DFT results

[rev-vdW-DF2] NiCu2 (I4/mmm, tetragonal), +1.6% biaxial strain in the (001) plane: mean magnitude of the group velocity on the Fermi surface = 4.513 10⁵ m/s, E_strain = 2.874 meV/atom, mean in-plane stress σ_∥ (positive = tensile) = 1.871 GPa
[DFT (PBE)] MoCr2Si6 (C222, orthorhombic), +0.5% biaxial strain in the (010) plane: calculated E_gap = 0.3 eV
[PBE0@PBE] GaAl3O6 (R-3, rhombohedral), -1% biaxial strain in the (0001) plane: calculated E_gap = 7.2 eV; vs lab value: GaAl3O6 (alloy, R-3c): band gap = 7.88 eV (film, XPS energy-loss onset)
[DFT (r2SCAN)] LaAg2 (P6/mmm, hexagonal), on the lattice of LaCu2: average nearest-neighbor distance = 2.705 Å, average of the 3 shortest interatomic distances from the Ag site = 2.485 Å
[DFT (PBE)] CaTi2O4 (Cmcm, orthorhombic), -0.8% uniaxial strain along [010]: volume per atom = 11 Å³/atom; vs lab value: unstrained CaTi2O4 (Cmcm): volume = 10.87 Å³/atom (diffraction)
[PBEsol+U] HfTiZr2O8 (I-42m, tetragonal): volume per atom = 11 Å³/atom
[DFT (PBE)] CsK3Hg4Sb4 (P2/m), +4.5% uniaxial strain along [100], other dimensions held: applied uniaxial stress (σ > 0 for tension) = 2.200 GPa
[rVV10] AlN (P-6m2, hexagonal), started as WC type: volume per atom = 9 Å³/atom; vs lab value: AlN (P63mc): volume = 10.43 Å³/atom (diffraction)
[MACE-MPA-0 (machine-learned potential)] AuNiSnBi (P3m1): volume per atom = 22 Å³/atom
[rSCAN] CuInSe2 (P-4m2, tetragonal) (remark: doubtful: it includes the strain energy of another functional's geometry): heat of formation = -0.6 eV/atom; vs lab value: CuInSe2 (I-42d): formation enthalpy = -200 kJ/mol
[DFT (PBE)] In2GaNAs2 (P3m1), at 1.5 GPa: calculated E_gap = 0.0 eV
[DFT (r2SCAN)] AgGaO2 (P4/mmm, tetragonal): calculated E_gap = 0.0 eV; vs lab value: AgGaO2 (β, cristobalite type): band gap = 2.18 eV
[TPSS] cubic ReO3 (Pm-3m): mean magnitude of the group velocity on the Fermi surface = 8.492 10⁵ m/s
[SevenNet-0 (machine-learned potential)] Rb2Ni3S4 (Fmmm): volume per atom = 23 Å³/atom
[DFT-LDA] Ta2SbVO10 (Pm), at 20 GPa: volume per atom = 11 Å³/atom
[EAM (force field)] TiWAl6 (Cmmm, orthorhombic) (remark: doubtful: it relaxed to a cell whose proportions differ from the given one's by over 8%): K_0 = 92 GPa
[DFT (PBEsol)] La2RuAlO6 (I4/m), +1% biaxial strain in the (001) plane: lattice strain perpendicular to the (001) planes = -0.761 %
[DFT (PBE)] PtSi (Pm-3m, cubic) (remark: doubtful: it includes the strain energy of another functional's geometry): total-energy difference E − E_Pnma = 442.9 meV/atom
[PET-OMAD-S (machine-learned potential)] HfZr2N3 (Cm, monoclinic), -1.2% uniaxial strain along [001]: volume per atom = 12 Å³/atom
[DFT (PBE)] MnCoF4 (Cmm2, orthorhombic), +1.6% uniaxial strain along [010]: largest single-site spin moment (m_max) = 4.548 μB, E_strain = 0.974 meV/atom, applied uniaxial stress (σ > 0 for tension) = 1.971 GPa
[DFT (r2SCAN)] V2O5 (I4/mmm, tetragonal): calculated E_gap = 0.0 eV; vs lab value: V2O5 (orthorhombic Pmmn): optical gap = 2.08 eV (powder, 300 K, UV-vis diffuse reflectance)
[DFT-LDA] ScAl2BN4 (P3m1, trigonal), on the lattice of GaAl2BN4: calculated minimum direct band gap = 2.217 eV
[DFT-LDA] BaCaZr2O6 (Pmm2, orthorhombic): heat of formation = -3.6 eV/atom
[MACE-MPA-0 (machine-learned potential)] α-Ga, +1.6% uniaxial strain along [010]: volume per atom = 20 Å³/atom; vs lab value: unstrained Ga (Cmce): volume = 19.59 Å³/atom (diffraction)
[PBE+D3(BJ)] Ba2OS (R-3m, rhombohedral), +2% biaxial strain in the (0001) plane, other dimensions held: E_strain = 7.960 meV/atom, mean in-plane stress σ_∥ (positive = tensile) = 2.262 GPa
[PET-OMat-S (machine-learned potential)] YSc2Al2N5 (R3m): K_0 = 198 GPa
[WC] Nb2AsP (Imm2, orthorhombic), -1.5% biaxial strain in the (001) plane: density of electronic states g(E) within roughly 0.2 eV on either side of the Fermi level = 0.191 states/eV per atom
[PBE+U] Sr2LaVO6 (I4/m): heat of formation = -3.1 eV/atom
[DFT (PBE)] BaSrTi2O6 (P4/mmm, tetragonal), -1.5% uniaxial strain along [001]: average strain perpendicular to the loading direction = 0.386 %
[DFT (PBE)] HfZrGe2O8 (I-4, tetragonal), +3% biaxial strain in the (001) plane, other dimensions held (remark: doubtful): direction-averaged hole mass m_h (harmonic mean) = 3.760 m_e, E_strain = 29.87 meV/atom
[DFT (r2SCAN)] SrPbTi2O6 (Pmm2, orthorhombic), +4.5% shear strain between [001] and [100] (remark: without LO-TO splitting): ω_max(Γ) = 722 cm-1
[HSE06@PBE] GeSi3O8 (P321, trigonal): calculated minimum direct band gap = 6.501 eV